Simulation summary

NiO, sheet
functional: GGA-PBEsol
remark: without LO-TO splitting
highest zone-center phonon frequency: 598 cm-1

monoclinic InSe (No. 12), +0.75% strain applied along the [010] axis
functional: PBE+D3(BJ)
remark: without LO-TO splitting
highest zone-center phonon frequency: 211 cm-1
observed: unstrained InSe (γ (3R), R3m): highest zone-centre phonon = 225 cm⁻¹ (single crystal, A1 nonpolar mode, Raman scattering)

CdMgSSe (P3m1), -0.75% biaxial strain in the (0001) plane
functional: GGA-PBE
remark: without LO-TO splitting
highest zone-center phonon frequency: 324 cm-1

GeSnSe4, sheet
functional: PET-OMAD-S (machine-learned potential)
remark: without LO-TO splitting
highest zone-center phonon frequency: 271 cm-1

Hg4Te3Se (No. 215)
functional: Stillinger-Weber (force field)
remark: without LO-TO splitting
highest zone-center phonon frequency: 198 cm-1

GaAl4P5 (I-4m2), -1% biaxial strain in the (001) plane
functional: GGA-PBE
remark: without LO-TO splitting
highest zone-center phonon frequency: 475 cm-1

HfSnS4 (P-3m1), +2.4% biaxial strain in the (0001) plane
functional: PBE+D3(BJ)
remark: without LO-TO splitting
highest zone-center phonon frequency: 337 cm-1

CdSnNSb (No. 156)
functional: GGA-PBE
remark: without LO-TO splitting
highest zone-center phonon frequency: 529 cm-1

YScInN3 (yttrium scandium indium nitride) (No. 156)
functional: PET-OMat-S (machine-learned potential)
remark: without LO-TO splitting
highest zone-center phonon frequency: 574 cm-1

Li2BiNbO6 (lithium bismuth niobium oxide) (No. 148)
functional: CHGNet 0.3.0 (machine-learned potential)
remark: without LO-TO splitting
highest zone-center phonon frequency: 741 cm-1

Pb2SnTiO6 (lead tin titanium oxide) (No. 123)
functional: GGA-PBE
remark: without LO-TO splitting
highest zone-center phonon frequency: 697 cm-1

SnSi4Ge5 (No. 8)
functional: PET-OMat-S (machine-learned potential)
remark: without LO-TO splitting
highest zone-center phonon frequency: 389 cm-1

NaNdS2 (R-3m), +0.5% biaxial strain in the (0001) plane
functional: GGA-PBE
remark: without LO-TO splitting
highest zone-center phonon frequency: 241 cm-1

tiemannite (HgSe), under 1 GPa pressure
functional: GGA-PBE
remark: without LO-TO splitting
highest zone-center phonon frequency: 118 cm-1
observed: HgSe (F-43m) at ambient pressure: highest zone-centre phonon = 132 cm⁻¹ (far-infrared reflectivity)

LaSc2S4Br (P4/mmm)
functional: MACE-MPA-0 (machine-learned potential)
remark: without LO-TO splitting
highest zone-center phonon frequency: 256 cm-1

RuIr3O8 (R-3)
functional: GGA-PBE
remark: without LO-TO splitting
highest zone-center phonon frequency: 669 cm-1